{"formula": "rutile NbO2", "sg": "P42/mnm", "xc": "DFT-LDA", "elastic tensor component C33 [GPa]": 362.2, "elastic tensor component C44 [GPa]": 92.82, "Hill-averaged Poisson ratio": 0.340, "experimental value": "NbO2 (tetragonal, I41/a): Poisson's ratio 0.319 (296 K, Hill average from single-crystal constants, ultrasonic pulse)"}
{"formula": "InNbO₄", "sg": "P4̄m2", "xc": "hybrid DFT (HSE06)", "calculated energy gap [eV]": 3.37}
{"formula": "Li₂CoMn₃O₈", "sg": "R3m", "xc": "DFT (PBEsol)", "remark": "doubtful: the gap is so narrow that the bands may be crossed or inverted", "calculated energy gap [eV]": 0.03}
{"formula": "T2-V₅B₂Si", "case": "+1% isotropic strain within the (001) plane", "xc": "WC", "density of states within about 0.4 eV of the Fermi energy [states/eV per atom]": 0.498}
{"formula": "VTa2C3", "sg": "P-3m1", "case": "on the lattice of HfTa2C3", "xc": "rev-vdW-DF2", "density of states within about 0.4 eV of the Fermi energy [states/eV per atom]": 0.459}
{"formula": "TiSiO₄", "sg": "F4̄3m", "xc": "GW (G0W0 from PBE)", "calculated minimum direct band gap [eV]": 7.160}
{"formula": "Ge₃S₅Te", "case": "sheet", "xc": "DFT (PBE)", "formation energy from the elements [eV/atom]": -0.15}
{"formula": "Ni5Al3", "sg": "Cmmm", "case": "-2% biaxial strain in the (001) plane", "xc": "DFT (PBEsol)", "mean atomic volume [Å³ per atom]": 11.1}
{"formula": "PtTe₂", "sg": "P3̄m1", "case": "uniaxial strain ∥ [0001]: +3%, transverse dimensions constant", "xc": "r2SCAN+D3(BJ)", "remark": "without LO-TO splitting", "maximum zone-center phonon frequency (no LO-TO splitting) [cm⁻¹]": 169}
{"formula": "InGaPSb", "sg": "Pmm2", "case": "+1% biaxial strain in the (001) plane", "xc": "DFT (PBEsol)", "strain energy [meV atom⁻¹]": 1.347, "average in-plane stress (tensile positive) [GPa]": 0.830}
{"formula": "Lu₃AlO₆", "sg": "Pm", "xc": "DFT (PBEsol)", "mean atomic volume [Å³ per atom]": 12.8}
{"formula": "SiO₂", "sg": "P1", "case": "-3.6% isotropic strain within the (001) plane", "xc": "DFT (PBE)", "calculated minimum direct band gap [eV]": 5.798, "experimental value": "unstrained SiO2 (P42/mnm): optical gap 8.75 eV (single crystal, 290 K, optical absorption threshold)"}